Crystal & Space group & System & Theory & Calculated smallest direct gap [eV] & lab value \\
\hline
BN (boron nitride) & Fmm2, orthorhombic & biaxial ε_∥ = +0.5%, (010) plane & DFT-LDA & 4.416 & BN (hexagonal (h-BN), P63/mmc): smallest direct gap 6.4 eV (film, 300 K, photocurrent spectroscopy) \\
CdCN2 (cadmium cyanamide) & R-3m, rhombohedral & external pressure of 5 GPa & mBJ & 4.145 & - \\